DFT results

Crystal, Space group, experiment, Functional, Remark, Bulk modulus [GPa]
Ge2Si, "I4/mmm, no. 139", -, GFN1-xTB (tight binding), doubtful: it relaxed to a cell whose proportions differ from the given one's by over 8%, 43
Ga4PAs2Sb, "Pmm2, no. 25", -, GFN1-xTB (tight binding), -, 60
HgCd2SeTe2, "I-4m2, no. 119", -, GGA-PBE, -, 38
YInN2, "P4/mmm, no. 123", -, GGA-PBEsol, -, 166
alpha-tin, -, bulk modulus 42.5 GPa (semiconducting form), GFN1-xTB (tight binding), -, 59
Pt (platinum), -, bulk modulus 277 GPa (equation of state from compression to 100 GPa), DFT-LDA, -, 313
Y6ScAlN8, "C2/m, no. 12", -, PET-OMat-S (machine-learned potential), -, 162
In5PAs3Sb, R3m, -, GGA-PBEsol, -, 54